Simulation summary

Within DFT-LDA, Ni$_{2}$Fe$_{3}$ [P4/mmm, No. 123] is found to have an enthalpy of formation of 0.00 eV/atom.

Mn3FePt4 [P4/mmm] was studied in OFR2 (remark: not the ground state; doubtful: it includes the strain energy of another functional's geometry), where its enthalpy of formation equals -0.34 eV/atom.

Within DFT (PBEsol), Pb3SSeTe [Imm2, no. 44] is found to have an enthalpy of formation of -0.46 eV/atom.

Within DFT (PBEsol), YLaCs$_{2}$O$_{4}$ [P2/m, No. 10] is found to have an enthalpy of formation of -2.70 eV/atom.

YB$_{2}$C$_{2}$ [P4/mbm, No. 127] was studied in optB88-vdW (remark: doubtful: it includes the strain energy of another functional's geometry), where its enthalpy of formation equals -0.56 eV/atom.

Within DFT (PBEsol), Y2ScBiS6 [C2/m, no. 12] is found to have an enthalpy of formation of -1.64 eV/atom.

Pb$_{2}$LiNaCl$_{6}$ [R3, No. 146] was studied in DFT (PBEsol), where its enthalpy of formation equals -1.43 eV/atom.

Within DFT (PBEsol), Ru6Al5Sn [Cmmm] is found to have an enthalpy of formation of -0.53 eV/atom.

Within WC, Al$_{5}$NiAgRh [P3m1, No. 156] (remark: doubtful: it includes the strain energy of another functional's geometry) is found to have an enthalpy of formation of -0.42 eV/atom.

PdCu2Li2 [R-3m] was studied in GAM, where its enthalpy of formation equals -0.06 eV/atom.

Within PET-MAD-S 1.6 (machine-learned potential), CdHg$_{4}$S$_{3}$Se$_{2}$ [R3m, No. 160] is found to have an enthalpy of formation of -0.21 eV/atom.

Within SevenNet-0 (machine-learned potential), Ga$_{2}$AsSb [Amm2, No. 38] is found to have an enthalpy of formation of -0.23 eV/atom.

Nb$_{15}$Ti [Pm-3m, No. 221] was studied in PET-OMat-S (machine-learned potential), where its enthalpy of formation equals 0.01 eV/atom.

Within MACE-MPA-0 (machine-learned potential), PtSrGe [P2$_{1}$3, No. 198] is found to have an enthalpy of formation of -0.89 eV/atom.

UPtAs2 [P4/nmm] was studied in DFT (PBEsol), where its enthalpy of formation equals -0.61 eV/atom.

Within DFT (r2SCAN), Ag$_{2}$P$_{2}$S$_{7}$ [C2/m, No. 12] is found to have an enthalpy of formation of 0.01 eV/atom.

Within DFT-LDA, ZnAl2GeO6 [P-3m1] (remark: doubtful: it includes the strain energy of another functional's geometry) is found to have an enthalpy of formation of -2.44 eV/atom.

Cu$_{2}$Pd$_{6}$B [Fm-3m, No. 225] was studied in SCAN (remark: doubtful: it includes the strain energy of another functional's geometry), where its enthalpy of formation equals -0.17 eV/atom.

Within DFT (r2SCAN), MgCd4Se2Te3 [R3m] is found to have an enthalpy of formation of -0.72 eV/atom.

Within DFT (r2SCAN), NpCs$_{2}$Cl$_{6}$ [Fm-3m, No. 225] is found to have an enthalpy of formation of -2.34 eV/atom. In the lab, NpCs2Cl6 (P-3m1) shows a formation enthalpy of -1960 kJ/mol (298 K, solution calorimetry in hydrochloric acid).

Within DFT (r2SCAN), Zn$_{3}$Pt$_{2}$SrBa [Cm, No. 8] is found to have an enthalpy of formation of -0.64 eV/atom.

Within DFT (r2SCAN), CuCo$_{5}$Ni$_{2}$ [Cmmm, No. 65] is found to have an enthalpy of formation of 0.04 eV/atom.

Within N12, FeRuLa$_{2}$Si$_{4}$ [Amm2, No. 38] is found to have an enthalpy of formation of -0.92 eV/atom.

TiZrGe$_{2}$Se$_{2}$ [P4mm, No. 99] was studied in DFT (PBEsol), where its enthalpy of formation equals -1.00 eV/atom.